First-principles data

DFT-LDA run on CoPdAg2In (P3m1), +2.4% biaxial strain in the (0001) plane, other dimensions held finished: electronic density of states near the Fermi level (within about 0.2 eV) = 1.387 states/eV per atom, spin polarisation of the electronic states near the Fermi level = -72.60 %, largest local spin magnetic moment μ_spin = 1.762 μ_B
PET-OMat-S (machine-learned potential) run on rhombohedral scandium(III) selenide (Sc2Se3) (R-3) finished: average volume per atom = 25.0 A^3/atom
HSE06 hybrid DFT run on Cd2Si2PSbAs2 (C2), -1% uniaxial strain along [010] finished: calculated energy gap = 1.32 eV
r2SCAN+rVV10 run on trigonal AlInSb2 (P3m1), -2.25% isotropic strain within the (0001) plane finished: calculated energy gap = 0.76 eV
r2SCAN+D3(BJ) run on rhombohedral Sc3AsSe3Te3 (R3m) finished: calculated lowest direct band-gap energy E_dir = 0.907 eV
r2SCAN meta-GGA run on Ta3HfC4 (Pmmm) finished: average volume per atom = 11.4 A^3/atom
PET-OMat-S (machine-learned potential) run on Ba2CoSi (R3m) finished: lowest zone-center optical phonon frequency (negative if imaginary) = 44.00 1/cm
PET-OMat-S (machine-learned potential) run on TiSn (P63/mmc) finished: formation enthalpy = -0.13 eV per atom
MS2 run on hexagonal zinc telluride (P63mc), +2.4% shear deformation between [11-20] and [0001] finished: calculated lowest direct band-gap energy E_dir = 1.599 eV; vs experiment: ZnTe (P63mc): band gap = 2.3 eV (nanostructure, micro-photoluminescence of single nanowires at room temperature)
PET-OMat-S (machine-learned potential) run on trigonal TaHfN (P3m1) finished: polycrystalline shear modulus in the Voigt-Reuss-Hill approximation = 108.5 GPa, Hill-averaged Young's modulus = 277.8 GPa, C11 = 370.8 GPa, C12 = 117.7 GPa, C13 = 131.2 GPa, C33 = 397.1 GPa
DFT (PBEsol) run on orthorhombic HgAuCsTe2 (Cmme) finished: bulk modulus B = 16 GPa
HSE06 hybrid DFT run on orthorhombic nickel trialuminide (NiAl3) (Cmcm) finished: average volume per atom = 14.4 A^3/atom